Simulation summary

formula & space group & system & method & result & experimental value \\
\hline
Ag2MgSiTe4 & I-42m & temperature: 300 & r²SCAN & κL along the highest-κ direction at 300 K (r2SCAN, BTE) 1.30 W m⁻¹ K⁻¹; mean κ_lat at 300 K with no phonon–isotope scattering (r2SCAN phonon BTE) 1.20 W m⁻¹ K⁻¹; four-phonon (4ph) share of scattering among the phonons responsible for heat transport at 300 K from the Peierls–Boltzmann equation in r2SCAN 25.5 %; r2SCAN BTE mean free path Λ50 at 50% thermal conductivity accumulation at 300 K 28.6 nm; r2SCAN-BTE κl ∥ a at 300 K 1.30 W m⁻¹ K⁻¹; component of the lattice thermal conductivity tensor along b at 300 K (DFT-r2SCAN, BTE) 1.30 W m⁻¹ K⁻¹ & - \\
CoBO3 & R-3c & temperature: 300, grain: 20 & r²SCAN & κL along the highest-κ direction at 300 K (r2SCAN, BTE) 70.53 W m⁻¹ K⁻¹; mean κ_lat at 300 K with no phonon–isotope scattering (r2SCAN phonon BTE) 69.13 W m⁻¹ K⁻¹; four-phonon (4ph) share of scattering among the phonons responsible for heat transport at 300 K from the Peierls–Boltzmann equation in r2SCAN 2.2 %; r2SCAN BTE mean free path Λ50 at 50% thermal conductivity accumulation at 300 K 127.9 nm; r2SCAN-BTE κl ∥ a at 300 K 70.53 W m⁻¹ K⁻¹; component of the lattice thermal conductivity tensor along b at 300 K (DFT-r2SCAN, BTE) 70.53 W m⁻¹ K⁻¹ & - \\
tetragonal germanium dioxide & - & temperature: 300 & r²SCAN & κL along the highest-κ direction at 300 K (r2SCAN, BTE) 62.24 W m⁻¹ K⁻¹; mean κ_lat at 300 K with no phonon–isotope scattering (r2SCAN phonon BTE) 49.33 W m⁻¹ K⁻¹; four-phonon (4ph) share of scattering among the phonons responsible for heat transport at 300 K from the Peierls–Boltzmann equation in r2SCAN 2.0 %; r2SCAN BTE mean free path Λ50 at 50% thermal conductivity accumulation at 300 K 61.6 nm; r2SCAN-BTE κl ∥ a at 300 K 39.01 W m⁻¹ K⁻¹; component of the lattice thermal conductivity tensor along b at 300 K (DFT-r2SCAN, BTE) 39.01 W m⁻¹ K⁻¹ & GeO2 (P42/mnm): thermal conductivity 52.9 W/(m K) (film, 1100 nm, along c, 300 K, time-domain thermoreflectance) \\
ThRu₂Os₂As₁₀P₂ & C2/m & temperature: 300 & r²SCAN & κL along the highest-κ direction at 300 K (r2SCAN, BTE) 5.87 W m⁻¹ K⁻¹; mean κ_lat at 300 K with no phonon–isotope scattering (r2SCAN phonon BTE) 5.53 W m⁻¹ K⁻¹; four-phonon (4ph) share of scattering among the phonons responsible for heat transport at 300 K from the Peierls–Boltzmann equation in r2SCAN 7.2 %; r2SCAN BTE mean free path Λ50 at 50% thermal conductivity accumulation at 300 K 27.6 nm; r2SCAN-BTE κl ∥ a at 300 K 5.39 W m⁻¹ K⁻¹; component of the lattice thermal conductivity tensor along b at 300 K (DFT-r2SCAN, BTE) 5.87 W m⁻¹ K⁻¹ & - \\
tristrontium tungstate & R-3c & temperature: 300 & r²SCAN & κL along the highest-κ direction at 300 K (r2SCAN, BTE) 4.26 W m⁻¹ K⁻¹; mean κ_lat at 300 K with no phonon–isotope scattering (r2SCAN phonon BTE) 4.13 W m⁻¹ K⁻¹; four-phonon (4ph) share of scattering among the phonons responsible for heat transport at 300 K from the Peierls–Boltzmann equation in r2SCAN 6.6 %; r2SCAN BTE mean free path Λ50 at 50% thermal conductivity accumulation at 300 K 31.9 nm; r2SCAN-BTE κl ∥ a at 300 K 4.26 W m⁻¹ K⁻¹; component of the lattice thermal conductivity tensor along b at 300 K (DFT-r2SCAN, BTE) 4.26 W m⁻¹ K⁻¹ & - \\
scheelite-type YAsO4 & I41/a & - & r²SCAN & κL along the highest-κ direction at 300 K (r2SCAN, BTE) 12.92 W m⁻¹ K⁻¹; r2SCAN-calculated κph/CLTE at T = 300 K 1.70 MW/m & - \\
SnTe & Pnma & temperature: 300 & r2SCAN+rVV10 & κL along the highest-κ direction at 300 K (r2SCAN, BTE) 2.11 W m⁻¹ K⁻¹; mean κ_lat at 300 K with no phonon–isotope scattering (r2SCAN phonon BTE) 1.40 W m⁻¹ K⁻¹; four-phonon (4ph) share of scattering among the phonons responsible for heat transport at 300 K from the Peierls–Boltzmann equation in r2SCAN 24.0 %; r2SCAN BTE mean free path Λ50 at 50% thermal conductivity accumulation at 300 K 9.8 nm; r2SCAN-BTE κl ∥ a at 300 K 0.68 W m⁻¹ K⁻¹; component of the lattice thermal conductivity tensor along b at 300 K (DFT-r2SCAN, BTE) 2.11 W m⁻¹ K⁻¹ & SnTe (Fm-3m): thermal conductivity 9.1 W/(m K) (300 K) \\
BeSiP₂ & I-42d & temperature: 300 & r²SCAN & κL along the highest-κ direction at 300 K (r2SCAN, BTE) 131.36 W m⁻¹ K⁻¹; mean κ_lat at 300 K with no phonon–isotope scattering (r2SCAN phonon BTE) 128.45 W m⁻¹ K⁻¹; four-phonon (4ph) share of scattering among the phonons responsible for heat transport at 300 K from the Peierls–Boltzmann equation in r2SCAN 5.3 %; r2SCAN BTE mean free path Λ50 at 50% thermal conductivity accumulation at 300 K 638.6 nm; r2SCAN-BTE κl ∥ a at 300 K 123.55 W m⁻¹ K⁻¹; component of the lattice thermal conductivity tensor along b at 300 K (DFT-r2SCAN, BTE) 123.55 W m⁻¹ K⁻¹ & - \\
zinc blende boron phosphide & - & temperature: 300 & r2SCAN+rVV10 & κL along the highest-κ direction at 300 K (r2SCAN, BTE) 481.61 W m⁻¹ K⁻¹; mean κ_lat at 300 K with no phonon–isotope scattering (r2SCAN phonon BTE) 537.44 W m⁻¹ K⁻¹; four-phonon (4ph) share of scattering among the phonons responsible for heat transport at 300 K from the Peierls–Boltzmann equation in r2SCAN 2.1 %; r2SCAN BTE mean free path Λ50 at 50% thermal conductivity accumulation at 300 K 627.9 nm; r2SCAN-BTE κl ∥ a at 300 K 481.61 W m⁻¹ K⁻¹; component of the lattice thermal conductivity tensor along b at 300 K (DFT-r2SCAN, BTE) 481.61 W m⁻¹ K⁻¹ & thermal conductivity 4.6 W/(cm K), or 460 W/(m K) (zincblende) \\
PdPtS₂ & P4₂/m & temperature: 300 & r²SCAN & κL along the highest-κ direction at 300 K (r2SCAN, BTE) 24.05 W m⁻¹ K⁻¹; mean κ_lat at 300 K with no phonon–isotope scattering (r2SCAN phonon BTE) 25.48 W m⁻¹ K⁻¹; four-phonon contribution to the total scattering rate of heat-carrying phonons at 300 K (r2SCAN) 12 %; r2SCAN BTE mean free path Λ50 at 50% thermal conductivity accumulation at 300 K 158.7 nm; r2SCAN-BTE κl ∥ a at 300 K 23.04 W m⁻¹ K⁻¹; component of the lattice thermal conductivity tensor along b at 300 K (DFT-r2SCAN, BTE) 23.04 W m⁻¹ K⁻¹ & - \\
CaDy₂Ta₂WN₆ & Cmcm & temperature: 300 & r²SCAN & κL along the highest-κ direction at 300 K (r2SCAN, BTE) 29.81 W m⁻¹ K⁻¹; mean κ_lat at 300 K with no phonon–isotope scattering (r2SCAN phonon BTE) 28.34 W m⁻¹ K⁻¹; four-phonon (4ph) share of scattering among the phonons responsible for heat transport at 300 K from the Peierls–Boltzmann equation in r2SCAN 4.1 %; r2SCAN BTE mean free path Λ50 at 50% thermal conductivity accumulation at 300 K 120.3 nm; r2SCAN-BTE κl ∥ a at 300 K 28.31 W m⁻¹ K⁻¹; component of the lattice thermal conductivity tensor along b at 300 K (DFT-r2SCAN, BTE) 29.81 W m⁻¹ K⁻¹ & - \\
ZnGeTeO₆ & P321 & temperature: 300 & r²SCAN & κL along the highest-κ direction at 300 K (r2SCAN, BTE) 7.70 W m⁻¹ K⁻¹; mean κ_lat at 300 K with no phonon–isotope scattering (r2SCAN phonon BTE) 7.49 W m⁻¹ K⁻¹; four-phonon (4ph) share of scattering among the phonons responsible for heat transport at 300 K from the Peierls–Boltzmann equation in r2SCAN 5.5 %; r2SCAN BTE mean free path Λ50 at 50% thermal conductivity accumulation at 300 K 65.2 nm; r2SCAN-BTE κl ∥ a at 300 K 7.70 W m⁻¹ K⁻¹; component of the lattice thermal conductivity tensor along b at 300 K (DFT-r2SCAN, BTE) 7.70 W m⁻¹ K⁻¹ & - \\